Simulation summary

GGA-PBEsol predicts that RbTlIn2Cl4 in #10 (+1.2% equibiaxial strain in (010)) (remark: without LO-TO splitting) has a highest phonon wavenumber at q = 0 (without LO–TO splitting) of 150 cm⁻¹.

r2SCAN+rVV10 predicts that VS2 in Pa-3 has a theoretical bandgap energy of 1.09 eV.

r²SCAN gives InGaAlPTe3 in #8 a mean Ga–neighbor distance (4 nearest neighbors) of 2.581 angstrom and a mean In–neighbor distance (4 nearest neighbors) of 2.749 angstrom.

HSE predicts that Co3Pt3Ni2 in #69 has a total magnetic moment per atom of 1.21 Bohr magnetons per atom.

rev-vdW-DF2 predicts that 2H-TaS2 in P63/mmc (+3% uniaxial strain along [1-100], other dimensions held) has a lowest Γ-point phonon frequency excluding acoustic modes (imaginary reported as negative) of 22.95 cm⁻¹.

r²SCAN predicts that YLuV2Se8 in #82 (+0.75% equibiaxial strain in (001)) has an out-of-plane strain ε_⊥ for the (001) orientation of -0.879 %.

HSE predicts that Hf2N2O in #139 has a mean atomic volume of 17.3 Å3/atom.

HSE gives Cd2HgS2Te in Imm2 (+1.5% biaxial strain in the (010) plane) a maximum distance from Hg to its first-shell neighbors of 2.807 angstrom and an out-of-plane strain ε_⊥ for the (010) orientation of -1.332 %.

GGA-PBEsol gives BaSr3Mg2As4 in Cm a lowest Γ-point phonon frequency excluding acoustic modes (imaginary reported as negative) of 67.58 cm⁻¹.

LDA gives MgAu4Sn in #216 a lowest Γ-point phonon frequency excluding acoustic modes (imaginary reported as negative) of -66.15 cm⁻¹.

GGA-PBEsol predicts that Gd3InO in #115 has a mean atomic volume of 21.8 Å3/atom.

LDA predicts that Ti2AlC in #160 (remark: doubtful: it includes the strain energy of another functional's geometry) has a formation energy per atom of -0.75 eV atom⁻¹.

HSE gives La2Ir2Ni in Immm an electronic density of states near the Fermi level (within about 0.2 eV) of 0.374 states/eV per atom.

MN12-L gives CaMg2La in #225 a theoretical bandgap energy of 0.00 eV.

GGA-PBEsol predicts that Y2CuIn in #123 has an electronic density of states near the Fermi level (within about 0.2 eV) of 0.848 states/eV per atom, an arithmetic mean of the Voigt and Reuss shear moduli of 33.74 GPa, an isotropic Young's modulus in the Voigt–Reuss–Hill (VRH) scheme of 87.24 GPa, a C11 of 103.6 GPa, a C12 of 46.36 GPa and a C13 of 57.52 GPa.

vdW-DF3-opt1 predicts that Ca2CdSO6 in R-3 has a theoretical bandgap energy of 2.09 eV.

GGA-PBEsol gives PdAuAgIn2 in #156 an electronic density of states near the Fermi level (within about 0.2 eV) of 0.388 states/eV per atom, a C11 of 131.1 GPa, a C12 of 108.6 GPa, a C13 of 70.11 GPa, a C33 of 175.4 GPa and a C44 of 25.58 GPa.

LDA+U predicts that Cd6TiO8 in #225 has a theoretical E_g (direct) of 0.284 eV.

r2SCAN+D3(BJ) predicts that HfSSe in #156 (-1.6% equibiaxial strain in (0001)) has an energy relative to the unstrained structure of 6.390 meV atom⁻¹ and a half-trace of the in-plane stress tensor (compression negative) of -2.764 GPa.

r²SCAN predicts that L10 VPt has a lattice constant a of 2.685 angstrom, a unit-cell edge length c of 3.886 angstrom, a density of 14.59 g/cc, a ⟨d_NN⟩ of 2.685 angstrom, a minimum first-shell coordination distance d_min of Pt of 2.685 angstrom and a maximum distance from Pt to its first-shell neighbors of 2.716 angstrom. Experimentally, it has a = 2.694, c = 3.88 Å (diffraction).

GGA-PBEsol gives MgCo5 in #189 (in the unit cell of MgRh5) (remark: doubtful: a control may not isolate what it is meant to, or may not be quite as described) a largest single-site spin moment (m_max) of 1.815 Bohr magnetons.

PET-OMat-S (machine-learned potential) gives ZnSnAsSb in #160 a formation energy per atom of -0.08 eV atom⁻¹.

PBE0 gives silver tetrachloroaluminate in #82 a theoretical E_g (direct) of 6.233 eV.

r²SCAN gives CaSb2ZrO6 in #146 (remark: doubtful) a theoretical bandgap energy of 3.82 eV.